Calculated properties

formula	symmetry	system	functional	remark	cell volume per atom [Å^3/atom]	experimental value
NiCoSe₃	Cmc2₁	-	PET-OMat-S (machine-learned potential)	-	16.9	-
BaPbScTiO6	F-43m	-	PBEsol+U	doubtful	13.2	-
rhombohedral LaAlO3	R-3c	-	DFT-HSE06	-	10.8	volume 11.05 Å³/atom (diffraction)
CsLaPbF₆	P31c	P3-type order, 100% pairs of dissimilar atoms	PET-MAD-S 1.6 (machine-learned potential)	-	17.4	-
Co₂Ag₃Al₃	P4/mmm	-	DFT-r2SCAN	doubtful	14.5	-
CuGeO3	P21/c	-	DFT-r2SCAN	-	10.3	CuGeO3 (Pmma): volume 11.98 Å³/atom (diffraction)
MnFeCo₂₀Ni₂	Amm2	-	DFT-r2SCAN	doubtful	10.8	-
TiPtTe₄	P2/m	-	r2SCAN+D3(BJ)	-	26.8	-
vacancy-ordered double perovskite Cs2PtCl6	Fm-3m	-	vdW-DF3-opt1	-	28.1	volume 29.35 Å³/atom (diffraction)
Zr₃Ga₄	Immm	-	SOGGA11	-	19.6	-
HfSiO₄ (hafnium silicate)	I4₁/amd	-	AM05	-	10.7	volume 10.73 Å³/atom (diffraction)
ZrGa₃	I4/mmm	-	SevenNet-0 (machine-learned potential)	-	17.6	volume 17.21 Å³/atom (diffraction)